DFT results

Compound, Space group, System, Theory, Remark, Theoretical energy band gap [eV], measured
Ag3InO2, "Cmme, No. 67", -, PBEsol, -, 0.00, -
Ga2NAs, P3m1, +2.4% biaxial strain in the (0001) plane, PBEsol, -, 0.00, -
Sc3InN4, P-43m, +0.5% biaxial strain in the (111) plane, rev-vdW-DF2, -, 2.11, -
GeSi5N8, "Pm, No. 6", biaxially strained by -1% in the (010) plane, HSE06+D3(BJ), -, 5.54, -
HgCdS2, "R-3m, No. 166", -, r2SCAN+rVV10+SOC, -, 0.00, -
rock-salt yttrium monotelluride, -, -, PBE, -, 0.00, "band gap = 0 eV (a metal, no gap)"
PtNi3Si4, "Pm, No. 6", -2.4% uniaxial strain parallel to [001], PBEsol, -, 0.00, -
CdZn3S4, P-43m, -, GW (G0W0@PBEsol), -, 2.70, "Cd0.25Zn0.75S (alloy, P63mc): band gap = 3.2 eV (film, optical absorption)"
CaTiCd4Sb4, P2/m, -, PBE, -, 0.00, -
FeLiF4, "Cmmm, No. 65", -, WC, not the ground state, 0.57, -
Zn2SnO4 (zinc orthostannate), "Pbam, No. 55", -, PBE+D3(BJ), -, 1.40, -
GaInPAs, "P3m1, No. 156", -, PW91, -, 0.00, -
AlInN2, "R-3m, No. 166", using the ScAlN2 cell parameters, PBE, -, 2.25, "Al0.5In0.5N (alloy, wurtzite, P63mc): optical gap = 2.56 eV (film, sputtered on sapphire, degenerate n-type 10^20-10^21 cm-3, Burstein-Moss shifted)"
PbCl2, Fm-3m, -, GW (G0W0@PBE), -, 4.77, "PbCl2 (Pnma): band gap = 4.86 eV (probably a direct gap, at an unstated temperature, from optical spectra, on microcrystals embedded in NaCl)"
cubic strontium hafnate, "Pm-3m, No. 221", -, GW (G0W0@LDA), -, 5.79, band gap = 6.1 eV (cubic perovskite)
ZnSnO2, "P4/nmm, No. 129", -, LDA, -, 1.25, -